With hybrid DFT (HSE06), we obtain for AlNiCo$_2$ (space group P4/mmm, No. 123) (-2% axial strain in the [110] direction) a volume of 12 A^3/atom.
Calculations on Ni$_4$CdSc (space group F$\bar{4}$3m, No. 216) with MACE-MPA-0 (machine-learned potential) yield a volume of 14 A^3/atom.
Calculations on MnRuP4 (space group P2/m) with DFT (PBEsol) yield a volume of 14 A^3/atom.
Calculations on Ga$_2$InAs$_3$ (space group Imm2, No. 44) with PET-OMat-S (machine-learned potential) yield a volume of 26 A^3/atom.
Calculations on Al$_2$Ge (space group P6$_3$/mmc, No. 194) with rev-vdW-DF2 yield a volume of 23 A^3/atom.
Calculations on ReTi$_2$V$_9$ (space group Cmmm, No. 65) ((010)-plane biaxial strain: +1%) with DFT (r2SCAN) yield a volume of 14 A^3/atom.
Calculations on AlGaBa$_2$ (space group R3m, No. 160) with DFT (PBEsol) yield a volume of 38 A^3/atom.
Calculations on AuAlSe2 (space group P-4m2) with r2SCAN+rVV10 yield a volume of 23 A^3/atom.
Calculations on MgCd2Te3 (space group Cmc21) with r2SCAN+D3(BJ) yield a volume of 34 A^3/atom.
With DFT-LDA, we obtain for MgHg4SeTe4 (space group Imm2) (at 1 GPa) a volume of 32 A^3/atom.
With rVV10, we obtain for W$_2$NbS$_4$Te$_2$ (space group Cm, No. 8) (pressurized to 3 GPa) a volume of 20 A^3/atom.
With SevenNet-l3i5 (machine-learned potential), we obtain for Cd$_6$Ni$_3$RhCo$_2$ (space group Immm, No. 71) a volume of 16 A^3/atom.
With WC, we obtain for zinc-blende AlP (space group F$\bar{4}$3m, No. 216) a volume of 20 A^3/atom.
With DFT (PBEsol), we obtain for wurtzite ZnSe (space group P6$_3$mc, No. 186) ((11$\bar{2}$0)-plane biaxial strain: +1%) a volume of 23 A^3/atom. In experiments on unstrained ZnSe (P63mc), the volume is 22.39 Å³/atom (diffraction).
With HSE12s, we obtain for Ga$_5$N$_4$As (space group I$\bar{4}$m2, No. 119) a volume of 13 A^3/atom.
With DFT (PBEsol), we obtain for MoW$_2$Nb$_3$ (space group P2/m, No. 10) (+0.75% axial strain in the [001] direction) a volume of 16 A^3/atom.